{"formula": "calcite (calcium carbonate)", "xc": "r²SCAN+rVV10", "formation energy [eV per atom]": -2.47, "experiment": "formation enthalpy -1206.9 kJ/mol (calcite, 298 K)"}
{"formula": "OsC2O2I2", "sg": "Pbca", "xc": "r²SCAN+rVV10", "energy above competing phases [meV/atom]": 8}
{"formula": "BiGaGe2", "sg": "I-42d, tetragonal", "case": "(112) slab", "xc": "r²SCAN+rVV10", "surface energy [J/m²]": 0.68}
{"formula": "Ga5HfN7Zn", "sg": "C222, orthorhombic", "case": "(111) slab", "xc": "r²SCAN", "remark": "may be polar", "surface energy [J/m²]": 2.07}
{"formula": "Sc6Co16Si7", "sg": "Fm-3m", "xc": "r²SCAN", "formation energy [eV per atom]": -0.54}
{"formula": "N4RbTi3", "sg": "R-3m, rhombohedral", "xc": "PBEsol", "formation energy [eV per atom]": -1.39}
{"formula": "N4Nb3Ta", "sg": "P-6m2, hexagonal", "case": "single copper impurity atom", "xc": "r²SCAN", "heat of solution of Cu [eV]": 2.53, "heat of solution of Cu at saturation [eV]": 2.53, "change of volume by one atom of Cu [Å³]": -2.3}
{"formula": "HN43Ti36", "sg": "R3, rhombohedral", "case": "spin-paired calculation", "xc": "r²SCAN", "volume [Å³ per atom]": 10.0}
{"formula": "HgWO4", "sg": "C2/c", "xc": "r²SCAN+rVV10", "density [g/cm³]": 9.31, "energy above competing phases [meV/atom]": -35, "cohesive energy [eV/atom]": 5.16, "experiment": "density 9.212 g/cm³ (monoclinic)"}
{"formula": "ThGeO4 (thorium germanate)", "sg": "P21/c, monoclinic", "xc": "HSE06", "calculated least direct gap [eV]": 6.04, "calculated band gap with spin-orbit coupling [eV]": 5.93, "density [g/cm³]": 7.76, "energy above competing phases [meV/atom]": 58, "experiment": "ThGeO4 (scheelite (α), I41/a): density 8.05 g/cm³ (X-ray density)"}
{"formula": "Al3Ir", "sg": "P63/mmc, hexagonal", "xc": "r²SCAN", "formation energy [eV per atom]": -0.75}
{"formula": "K2MgHg2S4", "sg": "Ibam", "case": "(010) surface", "xc": "r²SCAN+rVV10", "surface energy [J/m²]": 0.36}
{"formula": "NbO3Ra", "sg": "Amm2, orthorhombic", "xc": "r²SCAN+rVV10", "formation energy [eV per atom]": -3.06}
{"formula": "Ta2Mo2O11", "sg": "R-3m", "xc": "HSE06", "calculated band gap [eV]": 4.06}
{"formula": "C5Hf2O4Zr6", "sg": "C2/m, monoclinic", "case": "(20-1) slab", "xc": "r²SCAN", "work function [eV]": 3.04}
{"formula": "PbS2Sr", "sg": "R-3m, rhombohedral", "case": "neutral V(Pb) defect, Pb-rich regime", "xc": "r²SCAN+rVV10", "formation energy [eV]": 3.26}
{"formula": "OScTi2", "sg": "P4/nmm, tetragonal", "case": "(001) slab", "xc": "r²SCAN", "surface energy [J/m²]": 1.11}
{"formula": "BaAl2HfO6", "sg": "P-1", "xc": "r²SCAN", "volume [Å³ per atom]": 14.0}
{"formula": "NiScSi2Ti", "sg": "Pmmn, orthorhombic", "case": "(012) slab, spin-paired calculation", "xc": "r²SCAN", "work function [eV]": 4.02}
{"formula": "Ag24Al6F48GdIn", "sg": "P1, triclinic", "xc": "r²SCAN", "shear modulus [GPa]": 11, "Young's modulus [GPa]": 30}
{"formula": "KN2O2ScZr2", "sg": "R-3m, rhombohedral", "xc": "r²SCAN", "density [g/cm³]": 5.24, "energy above competing phases [meV/atom]": 98, "cohesive energy [eV/atom]": 6.33, "states at Fermi level [per eV per atom]": 0.28}
{"formula": "Al7As2CsSi7Th6Zn2", "sg": "P-6m2, hexagonal", "case": "(0001) slab", "xc": "r²SCAN", "surface energy [J/m²]": 0.38}
{"formula": "Gd2O3 (gadolinia)", "sg": "Cmce, orthorhombic", "xc": "HSE06", "calculated least direct gap [eV]": 5.53, "experiment": "Gd2O3 (C2/m): optical gap 5.1 eV (roughly, at an unstated temperature, by electron energy-loss spectroscopy, on a thinned polycrystal)"}
{"formula": "GdGe39SbTe8Se31", "sg": "P1", "xc": "r²SCAN", "bulk modulus [GPa]": 15}